Calculated properties

Task: estimate the DFT (PBEsol) result for TaW in Cmmm (-1.2% biaxial strain in the (100) plane).
Answer: lattice parameter along the a axis 3.247 Å, lattice constant b 4.518 Å, lattice parameter c 4.454 Å, crystallographic density D_x 18.54 g/cm^3, average nearest-neighbor distance 2.756 Å and shortest Ta–neighbor distance in the first coordination shell 2.756 Å

Task: estimate the DFT (PBE) result for Ta5MoN6 in P-6m2 (+2.4% biaxial strain in the (0001) plane).
Answer: near-Fermi-level density of states (DOS, window half-width ≈ 0.4 eV) 0.170 states/eV per atom

Q: What does GFN1-xTB (tight binding) give for PbSi₆C₇ in R3m?
A: The calculated E_g^dir is 2.418 eV.

Task: estimate the r2SCAN+D3(BJ) result for Sb2STe2 in Cm (at 1.5 GPa).
Answer: lattice parameter along the a axis 14.64 Å, lattice constant b 4.069 Å, lattice parameter c 9.721 Å, crystallographic density D_x 6.102 g/cm^3, average nearest-neighbor distance 2.711 Å and shortest Sb–neighbor distance in the first coordination shell 2.465 Å

Task: estimate the MACE-MPA-0 (machine-learned potential) result for ordered Cd₀.₅Zn₀.₅S in P4̄m2 (uniaxially strained by -4.5% along [100], zero transverse strain) (remark: without LO-TO splitting).
Answer: top zone-centre optical mode 312 1/cm

Task: estimate the PBE+U result for V₂CoMnO₆ in R3.
Answer: maximum local spin moment 4.510 μ_B

Q: What does DFT (r2SCAN) give for a free-standing 2D crystal of WS₂?
A: The calculated E_g is 1.9 eV.

Q: What does DFT (PBE) give for CoNi2Si6 in P-3m1 (+1% biaxial strain in the (0001) plane)?
A: The volume is 13 A^3/atom.

Task: estimate the DFT (PBEsol) result for beta-Li₃PO₄.
Answer: lowest zone-center optical phonon frequency (negative if imaginary) 156.7 1/cm, average electronic part of the relative permittivity 2.574 and polarization-averaged long-wavelength refractive index 1.604
Experimentally, Li3PO4 (Pmn21) has a refractive index of 1.55 (at 589 nm, least principal value, optical mineralogy).

Task: estimate the PET-MAD-S 1.6+D3(BJ) (machine-learned potential) result for ordered InTe₀.₂₅Se₀.₂₅S₀.₅ in P3m1.
Answer: heat of formation -0.6 eV/atom

Task: estimate the DFT (PBE) result for VW₃S₇Se in P3m1 (+2% biaxial strain parallel to (0001)).
Answer: net magnetization 0.1 μB per atom

Q: What does DFT (r2SCAN) give for a free-standing 2D crystal of HfSTe?
A: The electron affinity χ is 4.6 eV.